Computed values

MoCs3O3F3 in R3, W incorporated on the Mo sublattice, site fraction 1/4
functional: PBEsol
calculated widest gap in the density of states around E_F: 3.926 eV
calculated gap between the highest occupied and lowest unoccupied levels: 3.926 eV

orthorhombic ScLaO3, P incorporated on the O sublattice (5-fold site), doped with 8.33% phosphorus
functional: PBEsol
calculated widest gap in the density of states around E_F: 1.735 eV
calculated gap between the highest occupied and lowest unoccupied levels: 0.079 eV
measured: undoped ScLaO3 (Pnma): band gap 6.0 eV (onset of optical conductivity)

hexagonal perovskite Nb4Ba5O15, Pd incorporated on the Nb sublattice (3-fold site), site fraction 1/4
functional: r2SCAN+rVV10
calculated widest gap in the density of states around E_F: 1.516 eV
calculated gap between the highest occupied and lowest unoccupied levels: 0.000 eV
measured: undoped Nb4Ba5O15 (layered perovskite, P-3m1): band gap 3.85 eV

AlGaIn4Sb6 in P3m1
functional: HSE06
calculated widest gap in the density of states around E_F: 0.381 eV
calculated gap between the highest occupied and lowest unoccupied levels: 0.381 eV

Mg11SbZn6S18 in P1
functional: HSE06
calculated widest gap in the density of states around E_F: 1.239 eV
calculated gap between the highest occupied and lowest unoccupied levels: 1.239 eV
maximum local spin moment: 0.337 μB

CdAlBiTe in R3m, Br substituting for Te, 1 in 7
functional: HSE06
calculated widest gap in the density of states around E_F: 0.408 eV
calculated gap between the highest occupied and lowest unoccupied levels: 0.000 eV

chalcopyrite CdSiP2, Se incorporated on the Si sublattice, site fraction 1/8
functional: HSE06
calculated widest gap in the density of states around E_F: 0.890 eV
calculated gap between the highest occupied and lowest unoccupied levels: 0.890 eV
measured: undoped CdSiP2 (chalcopyrite, I-42d): band gap 2.21 eV

Ca3NSb in P6_3/mmc, Sn incorporated on the Sb sublattice, site fraction 1/6
functional: vdW-DF-cx
calculated widest gap in the density of states around E_F: 0.597 eV
calculated gap between the highest occupied and lowest unoccupied levels: 0.000 eV

ZnCd3STe3 in Amm2, neutral Zn antisite on the S site, cell size N_atoms = 32
functional: HSE06
calculated widest gap in the density of states around E_F: 0.852 eV
calculated gap between the highest occupied and lowest unoccupied levels: 0.852 eV

RuK2O2F4 in C2/m
functional: HSE12
calculated widest gap in the density of states around E_F: 3.749 eV
calculated gap between the highest occupied and lowest unoccupied levels: 3.749 eV

Mn2Cl2BrI in Cm
functional: HSE06
calculated widest gap in the density of states around E_F: 3.342 eV
calculated gap between the highest occupied and lowest unoccupied levels: 3.342 eV
maximum local spin moment: 4.627 μB

Zn2CdRb2S4 in C2/m
functional: PBEsol
calculated widest gap in the density of states around E_F: 1.896 eV
calculated gap between the highest occupied and lowest unoccupied levels: 1.896 eV

Si7Ge4Sn3 in Cm, neutral Sn antisite on the Si site (site 5 of 7), cell size N_atoms = 42
functional: PBE0-1/3
calculated widest gap in the density of states around E_F: 2.047 eV
calculated gap between the highest occupied and lowest unoccupied levels: 2.047 eV

Mo4TiS8Se2, neutral Se antisite on the Mo site (site 3 of 4) in a sheet, cell size N_atoms = 30
functional: HISS+SOC
calculated widest gap in the density of states around E_F: 0.557 eV
calculated gap between the highest occupied and lowest unoccupied levels: 0.032 eV

rock salt RbBr, S incorporated on the Br sublattice, site fraction 1/16
functional: HSE06
remark: doubtful: the cells may be in different spin or electronic states, so their differences needn't come from the stated change
calculated widest gap in the density of states around E_F: 2.620 eV
calculated gap between the highest occupied and lowest unoccupied levels: 1.953 eV
measured: undoped RbBr (Fm-3m): band gap 7.7 eV (single crystal)

TiS3 in P2_1/m, Rh incorporated on the Ti sublattice, site fraction 1/8
functional: r2SCAN+rVV10
calculated widest gap in the density of states around E_F: 0.601 eV
calculated gap between the highest occupied and lowest unoccupied levels: 0.000 eV
measured: undoped TiS3 (P21/m): band gap 0.9 eV (77 K, photocurrent spectroscopy)